Simulation summary

[r²SCAN] Tl4PbTe3 in No. 140, substitutional Sb impurity at the Te site (8-fold site), substitution level 1/12: unit cell dimension a = 8.951 Å, c-axis length = 13.18 Å, mean dopant-site bond length (CN = 8) = 3.294 Å, change in cell volume per atom = -1.164 %
[r²SCAN] LaAuCu4 in No. 216, substitutional Pt impurity at the Au site, substitution level 1/4: unit cell dimension a = 7.219 Å, mean dopant-site bond length (CN = 16) = 3.008 Å, change in cell volume per atom = -0.809 %
[r²SCAN] Heusler NbCo2Al in No. 225, substitutional Ge impurity at the Al site, substitution level 1/8: unit cell dimension a = 5.936 Å, mean dopant-site bond length (CN = 8) = 2.572 Å, change in cell volume per atom = 0.051 %
[r²SCAN] CoPtCu2 in No. 99, substitutional Pd impurity at the Pt site, substitution level 1/8: unit cell dimension a = 2.672 Å, c-axis length = 6.965 Å, mean dopant-site bond length (CN = 12) = 2.645 Å, change in cell volume per atom = -0.098 %
[r²SCAN] open-framework Si (Si24) in Cmcm, Fe substituting for Si (site 1 of 3), 1 in 36: unit cell dimension a = 3.819 Å, b lattice parameter = 10.68 Å, c-axis length = 12.69 Å, mean dopant-site bond length (CN = 4) = 2.270 Å, change in cell volume per atom = -0.657 %
[r²SCAN] HfNb7C6Si2 in No. 156, substitutional W impurity at the Nb site (site 5 of 7), 3.57% W-doped: unit cell dimension a = 3.184 Å, c-axis length = 23.17 Å, change in cell volume per atom = -0.264 %
[r²SCAN] wurtzite-stannite Cu2ZnSnS4, substitutional Pb impurity at the Sn site, substitution level 1/4: unit cell dimension a = 7.639 Å, b lattice parameter = 6.638 Å, c-axis length = 6.324 Å, mean dopant-site bond length (CN = 4) = 2.576 Å, change in cell volume per atom = 1.085 %
[r²SCAN] Ti2MnRh2CuGa2 in No. 115: unit cell dimension a = 4.211 Å, c-axis length = 6.067 Å
[r²SCAN] SrMgSn in Pnma: unit cell dimension a = 8.203 Å, b lattice parameter = 4.898 Å, c-axis length = 8.823 Å, theoretical density = 4.321 g/cc, average nearest-neighbor distance = 3.110 Å, minimum distance between any two atoms = 2.954 Å; vs experiment: a = 8.18, b = 4.92, c = 8.75 Å (diffraction, on the paper's own axes)
[r²SCAN] PtCu2Al in No. 119, substitutional Si impurity at the Al site, substitution level 1/8: unit cell dimension a = 3.765 Å, c-axis length = 7.306 Å, mean dopant-site bond length (CN = 12) = 2.623 Å, change in cell volume per atom = -0.357 %
[r²SCAN] LaAl2Ge2 in P-3m1, Cd substituting for Al, 1 in 12: unit cell dimension a = 4.287 Å, c-axis length = 7.105 Å, mean dopant-site bond length (CN = 4) = 2.691 Å, change in cell volume per atom = 1.073 %
[HSE06] Ba2P7Br in No. 11, substitutional As impurity at the P site (site 5 of 5), substitution level 1/28: unit cell dimension a = 6.364 Å, b lattice parameter = 6.949 Å, c-axis length = 11.98 Å, mean dopant-site bond length (CN = 2) = 2.267 Å, change in cell volume per atom = 0.548 %